Calculations on the neodymium platinum boride NdPt3B in P4mm with DFT-PBE yield a volume of 16.7 Å³/atom. In experiments on it, the volume is 16.06 Å³/atom (diffraction).
With r²SCAN+U, we obtain for the lithium cobalt manganese oxide Li3CoMnO5 in C2/m a volume of 8.1 Å³/atom.
With r²SCAN+U, we obtain for Pb2MnSiO6 in P2_1 a volume of 15.7 Å³/atom.
With r²SCAN+rVV10, we obtain for the thallium niobium selenide TlNbSe2 in P-6m2 a volume of 24.6 Å³/atom.
Calculations on the sodium thallium arsenide Na2TlAs in Fm-3m with DFT (r2SCAN) yield a volume of 23.6 Å³/atom.
Calculations on the copper osmium oxide CuOsO3 in R-3 with DFT (r2SCAN) yield a volume of 10.9 Å³/atom.
Calculations on LiPb2CuO4 in I4mm with DFT (r2SCAN) yield a volume of 15.9 Å³/atom.
Calculations on PdTeCl in Pnma with HSEsol yield a volume of 24.0 Å³/atom.
Calculations on the thorium tantalum oxide Th2Ta3O11 in P-62m (nonmagnetic calculation) with DFT (r2SCAN) yield a volume of 14.4 Å³/atom.
With DFT (r2SCAN), we obtain for the Y-Zn-Al compound YZnAl in Cmcm a volume of 19.5 Å³/atom.
Calculations on ordered Cs0.75Li0.25Pb in Pmmn with DFT (r2SCAN) yield a volume of 46.7 Å³/atom.
Calculations on vacancy-ordered double perovskite Rb2ZrCl6 in Fm-3m with DFT-PBE yield a volume of 31.9 Å³/atom. As measured, it has a volume of 29.29 Å³/atom (diffraction).
Calculations on Gd5Cr3O12 in P-1 with r²SCAN+U yield a volume of 12.2 Å³/atom.
Calculations on AuI2Br in P-1 with r²SCAN+rVV10 yield a volume of 34.7 Å³/atom.
With DFT (r2SCAN), we obtain for MgPtSi in Pnma a volume of 16.0 Å³/atom.
With r²SCAN+rVV10, we obtain for the thallium iron sulfide TlFeS2 in C2/m a volume of 23.4 Å³/atom. In experiments on it, the volume is 23.69 Å³/atom (diffraction).